Calculated properties

Compound & Space group & Case & Functional & Result & observed \\
\hline
OsLiO$_{3}$ & #167 & biaxial ε$_{∥}$ = -0.75%, (0001) plane & DFT (PBE) & cell length a 5.109 Å; c 13.34 Å; mass per unit volume 8.104 g/cm3; mean nearest-neighbour (NN) spacing 1.911 Å; d$_{min}$(O–first shell) 1.899 Å; longest center-to-vertex distance in the O coordination polyhedron 1.959 Å & unstrained OsLiO3 (centrosymmetric R-3c): a = 5.07, c = 13.224 Å (300 K, neutron diffraction) \\
AlCoRuNb & #99 & - & DFT (PBEsol) & cell length a 3.060 Å; c 5.810 Å; mass per unit volume 8.545 g/cm3; mean nearest-neighbour (NN) spacing 2.583 Å; d$_{min}$(Co–first shell) 2.571 Å; longest center-to-vertex distance in the Co coordination polyhedron 3.060 Å & - \\
Al$_{4}$In$_{3}$P$_{3}$As$_{4}$ & #160 & - & DFT (PBEsol) & cell length a 4.074 Å; c 70.03 Å; mass per unit volume 4.182 g/cm3; mean nearest-neighbour (NN) spacing 2.479 Å; d$_{min}$(In–first shell) 2.518 Å; longest center-to-vertex distance in the In coordination polyhedron 2.565 Å & - \\
HfSnSeS3 & - & sheet, +0.8% uniaxial strain in its plane, at right angles to a shortest lattice vector & DFT (PBE) & cell length a 7.380 Å; cell parameter along the b axis 13.15 Å; mean nearest-neighbour (NN) spacing 2.583 Å; distance between the outermost atomic planes 3.260 Å; d$_{min}$(Sn–first shell) 2.581 Å; longest center-to-vertex distance in the Sn coordination polyhedron 2.682 Å & - \\
Pt2Mo-type VNi2 & Immm & +2% uniaxial strain along [100] & r2SCAN meta-GGA & cell length a 2.553 Å; cell parameter along the b axis 3.471 Å; c 7.560 Å; mass per unit volume 8.345 g/cm3; mean nearest-neighbour (NN) spacing 2.493 Å; d$_{min}$(Ni–first shell) 2.489 Å & VNi2 (Immm): a = 2.559, b = 3.549, c = 7.641 Å (diffraction, on the paper's own axes) \\
ScInN2 & C2/m & +1.5% biaxial strain in the (001) plane & r2SCAN meta-GGA & cell length a 17.07 Å; cell parameter along the b axis 3.295 Å; c 5.578 Å; mass per unit volume 6.331 g/cm3; mean nearest-neighbour (NN) spacing 2.272 Å; d$_{min}$(In–first shell) 2.275 Å & - \\
SnMoS4 & P3m1 & - & r2SCAN+rVV10 & cell length a 3.470 Å; c 11.84 Å; mass per unit volume 4.610 g/cm3; mean nearest-neighbour (NN) spacing 2.490 Å & - \\
C$_6$ErMn$_{12}$ & R-3m & - & DFT (PBE) & cell length a 9.260 Å; c 7.520 Å & - \\
Ca$_{3}$SiO & #74 & biaxial ε$_{∥}$ = -1%, (001) plane & DFT (PBE) & cell length a 6.607 Å; cell parameter along the b axis 9.348 Å; c 6.741 Å; mass per unit volume 2.622 g/cm3; mean nearest-neighbour (NN) spacing 2.502 Å; d$_{min}$(Ca–first shell) 2.358 Å & Ca3SiO (Imma): a = 6.67, b = 9.43, c = 6.67 Å (powder X-ray diffraction, on the paper's own axes) \\
Zn$_{4}$SSe$_{2}$Te & #156 & biaxial ε$_{∥}$ = +1.6%, (0001) plane & r2SCAN meta-GGA & cell length a 4.097 Å; c 13.14 Å; mass per unit volume 5.036 g/cm3; mean nearest-neighbour (NN) spacing 2.447 Å; d$_{min}$(Se–first shell) 2.463 Å; longest center-to-vertex distance in the Se coordination polyhedron 2.490 Å & - \\
ScAg2 & P6/mmm & at 3 GPa & r2SCAN meta-GGA & cell length a 4.642 Å; c 2.972 Å; mass per unit volume 7.807 g/cm3; mean nearest-neighbour (NN) spacing 2.777 Å; average distance from the Ag site to its 11 nearest neighbors 2.943 Å & - \\
PbAl2TiO6 & I-42m & - & r2SCAN meta-GGA & cell length a 5.241 Å; c 7.346 Å; mass per unit volume 6.667 g/cm3; mean nearest-neighbour (NN) spacing 1.970 Å & - \\
Ni$_{2}$CuBa$_{2}$O$_{5}$ & #65 & - & PBE+U & cell length a 4.145 Å; cell parameter along the b axis 19.52 Å; c 3.828 Å & - \\
zinc-blende InP & #216 & - & DFT (PBEsol) & cell length a 5.879 Å; mass per unit volume 4.765 g/cm3; mean nearest-neighbour (NN) spacing 2.546 Å; shortest In nearest-neighbor distance 2.546 Å & a = 5.87 Å (cubic, single crystal), density = 4.787 g/cm³ (300 K) \\
monoclinic NbTe$_{2}$ & #12 & biaxial ε$_{∥}$ = +0.8%, (001) plane & r2SCAN+D3(BJ) & cell length a 14.78 Å; cell parameter along the b axis 3.696 Å; c 9.373 Å; mass per unit volume 7.231 g/cm3; mean nearest-neighbour (NN) spacing 2.744 Å; d$_{min}$(Te–first shell) 2.669 Å & NbTe2 (distorted 1T (1T') monoclinic, C2/m): a = 19.39, b = 3.642, c = 9.375 Å (300 K, X-ray diffraction, on the paper's own axes); unstrained NbTe2 (C2/m): density = 7.6 g/cm³ \\
Ni2Ti4O9F2 & C2/m & - & PBE+U & cell length a 15.43 Å; cell parameter along the b axis 3.704 Å; c 10.95 Å; cell angle beta (conventional cell) 132.3 degrees & - \\
AuCuSn2 & Imm2 & -1.5% uniaxial strain along [010] & DFT (PBEsol) & cell length a 4.292 Å; cell parameter along the b axis 10.34 Å; c 7.327 Å; mass per unit volume 10.18 g/cm3; mean nearest-neighbour (NN) spacing 2.619 Å; d$_{min}$(Cu–first shell) 2.429 Å & - \\
MoWTa$_{2}$Se$_{8}$ & #25 & biaxial ε$_{∥}$ = +3.6%, (010) plane & PBE+D3(BJ) & cell length a 3.472 Å; cell parameter along the b axis 12.45 Å; c 6.024 Å; mass per unit volume 8.123 g/cm3; mean nearest-neighbour (NN) spacing 2.575 Å; d$_{min}$(Ta–first shell) 2.596 Å & - \\
SnTiCaSrO$_{6}$ & #47 & at p = 5 GPa & DFT (PBEsol) & cell length a 3.929 Å; cell parameter along the b axis 5.531 Å; c 5.547 Å; mass per unit volume 5.376 g/cm3; mean nearest-neighbour (NN) spacing 2.099 Å; d$_{min}$(Sr–first shell) 2.766 Å & - \\
Na6Ti2VF18 & P-3m1 & - & PBE+U & cell length a 9.694 Å; c 4.699 Å & - \\
Zr$_{3}$Hf$_{2}$O$_{10}$ & #166 & - & DFT (PBE) & cell length a 3.606 Å; c 44.17 Å; mass per unit volume 7.918 g/cm3; mean nearest-neighbour (NN) spacing 2.200 Å; d$_{min}$(Hf–first shell) 2.187 Å; longest center-to-vertex distance in the Hf coordination polyhedron 2.203 Å & - \\
beta-P$_{4}$S$_{5}$ & - & at p = 3 GPa & r2SCAN+D3(BJ) & cell length a 6.109 Å; cell parameter along the b axis 10.28 Å; c 6.349 Å; mass per unit volume 2.626 g/cm3; mean nearest-neighbour (NN) spacing 2.096 Å; d$_{min}$(P–first shell) 2.088 Å & P4S5 (β, P21/m) at ambient pressure: density = 2.26 g/cm³ (single crystal, X-ray density, X-ray diffraction) \\
β-Zn2V2O7 & C2/m & at 3 GPa & DFT (PBE) & cell length a 6.561 Å; cell parameter along the b axis 8.510 Å; c 5.007 Å; mass per unit volume 4.235 g/cm3; mean nearest-neighbour (NN) spacing 1.774 Å; d$_{min}$(O–first shell) 1.706 Å & - \\
MnAs & #194 & - & DFT (PBEsol) & cell length a 3.575 Å; c 5.351 Å; mass per unit volume 7.283 g/cm3; mean nearest-neighbour (NN) spacing 2.459 Å & a = 3.72, c = 5.7 Å (B8, approximate composition), density = 6.17 g/cm³ (powder, 293 K) \\